First-principles data

formula  symmetry  case  theory  remark  result  measured
chalcopyrite beryllium silicon nitride  -  +1.5% biaxial strain parallel to (100)  DFT-r2SCAN  -  unit cell dimension c 8.241 Å; volumetric mass density 3.185 g/cc; mean NN distance 1.758 Å; minimum first-shell distance around Si 1.749 Å; longest Si bond length in the first coordination shell 1.750 Å; strain along the (100) plane normal -1.221 %  unstrained BeSiN2 (wurtzite, P63mc): density 3.24 g/cm³ (calculated from lattice parameters, X-ray)
PbSnSSe  R3m  at 0.5 GPa  DFT-r2SCAN  doubtful: two programs disagree under PBEsol  unit cell dimension c 41.58 Å  -
rhombohedral Cd2Ir3Zr2  R-3m, rhombohedral  -  DFT-r2SCAN  doubtful: two programs disagree under PBEsol  unit cell dimension c 21.74 Å  -
tetragonal Sn2Ag2Ba  I4/mmm, tetragonal  +0.75% biaxial strain parallel to (100)  DFT-PBEsol  -  unit cell dimension c 11.46 Å; volumetric mass density 7.466 g/cc; mean NN distance 2.958 Å; minimum first-shell distance around Sn 2.777 Å; longest Sn bond length in the first coordination shell 2.887 Å; strain along the (100) plane normal -0.494 %  unstrained Sn2Ag2Ba (I4/mmm): a = 4.81, c = 11.35 Å (diffraction); unstrained Sn2Ag2Ba (ThCr2Si2 type, I4/mmm): density 7.47 g/cm³ (X-ray density, X-ray diffraction)
VPt  P4/mmm  +3% biaxial strain in the (100) plane  DFT-r2SCAN  -  unit cell dimension c 4.003 Å; volumetric mass density 13.90 g/cc; mean NN distance 2.656 Å; minimum first-shell distance around Pt 2.656 Å; longest Pt bond length in the first coordination shell 2.771 Å; strain along the (100) plane normal -1.051 %  unstrained VPt (P4/mmm): a = 2.694, c = 3.88 Å (diffraction)
chalcopyrite CuBSe2  -  -1.5% biaxial strain parallel to (100)  DFT-HSE06  -  unit cell dimension c 9.435 Å; volumetric mass density 5.774 g/cc; mean NN distance 2.149 Å; minimum first-shell distance around Se 2.063 Å; longest Se bond length in the first coordination shell 2.073 Å; strain along the (100) plane normal 1.432 %  -
tetragonal Tl2MgSiTe4  I-42m, tetragonal  ε_[100] = -1.5%, uniaxial  DFT-HSE06  -  unit cell dimension c 7.036 Å; volumetric mass density 6.273 g/cc; mean NN distance 2.814 Å; minimum first-shell distance around Mg 2.817 Å; longest Mg bond length in the first coordination shell 2.817 Å; average lateral strain 0.418 %  -
tetragonal AuTa4  I4/m, tetragonal  +2% biaxial strain parallel to (110)  DFT-r2SCAN  -  unit cell dimension c 3.561 Å; volumetric mass density 16.83 g/cc; mean NN distance 2.839 Å; minimum first-shell distance around Au 2.894 Å; longest Au bond length in the first coordination shell 3.561 Å; strain along the (110) plane normal -2.172 %  -
solid hydrogen peroxide (HO)  P41212, tetragonal  -  HSE06+D3  -  unit cell dimension c 7.617 Å; volumetric mass density 1.823 g/cc; mean NN distance 0.992 Å; minimum first-shell distance around H 0.992 Å; longest H bond length in the first coordination shell 0.992 Å  a = 4.06, c = 8 Å (tetragonal), density 1.6434 g/cm³ (solid, 268.7 K)
MgGeN2  R-3m  -3% biaxial strain in the (10-10) plane  DFT-r2SCAN  -  unit cell dimension c 14.42 Å; volumetric mass density 5.786 g/cc; mean NN distance 2.023 Å; minimum first-shell distance around Mg 2.129 Å; longest Mg bond length in the first coordination shell 2.176 Å; strain along the (10-10) plane normal 1.370 %  unstrained MgGeN2 (Pna21): density 4.41 g/cm³ (X-ray density, X-ray powder diffraction)
tetragonal Cd4MgO5  I4/m, tetragonal  +1% biaxial strain parallel to (100)  DFT-HSE06  -  unit cell dimension c 4.666 Å; volumetric mass density 7.370 g/cc; mean NN distance 2.221 Å; minimum first-shell distance around O 2.144 Å; longest O bond length in the first coordination shell 2.497 Å; strain along the (100) plane normal -1.006 %  -
hexagonal CoMnGe  -  +0.8% biaxial strain parallel to (10-10)  DFT-r2SCAN  -  unit cell dimension c 5.367 Å; volumetric mass density 8.033 g/cc; mean NN distance 2.456 Å; minimum first-shell distance around Ge 2.342 Å; longest Ge bond length in the first coordination shell 2.717 Å; strain along the (10-10) plane normal -0.568 %  unstrained CoMnGe (P63/mmc): a = 4.067, c = 5.284 Å (neutron diffraction)